hexagonal barium niobium oxide (BaNbO3) (space group P63/mmc); SevenNet-l3i5 (machine-learned potential); energy of formation -2.7 eV per atom
tetragonal tantalum niobium silicide (TaNb2Si2) (space group P4/mbm); MACE-MPA-0 (machine-learned potential); energy of formation -0.7 eV per atom
TaPb2 (space group Fddd), +1% uniaxial strain along [010]; r²SCAN; lattice constant a 5.836 Å; lattice constant b 10.09 Å; lattice constant c 19.82 Å; density 13.55 g/cm³; mean distance to the nearest neighbour 2.961 Å; shortest distance from Pb to its first shell of neighbours 2.948 Å
σ-Ni2P2O7; r²SCAN (remark: not the ground state); volume 10 Å³ per atom [measured: volume = 10.71 Å³/atom (diffraction)]
YTaN2O (space group Pmc21), at 10 GPa; MACE-MPA-0 (machine-learned potential); volume 12 Å³ per atom
tetragonal intermetallic MoIrCo6 (space group P4/mmm); SevenNet-0 (machine-learned potential); shear modulus (Hill average) 74.24 GPa; Young's modulus (Hill average) 204.8 GPa; elastic constant C11 334.2 GPa; elastic constant C12 243.3 GPa; elastic constant C13 260.7 GPa; elastic constant C33 349.7 GPa
tetragonal zinc tin oxide (ZnSn3O4) (space group P4mm); rev-vdW-DF2; volume 18 Å³ per atom
trigonal Sn5Ge3Pb4 (space group P3m1); r²SCAN; volume 34 Å³ per atom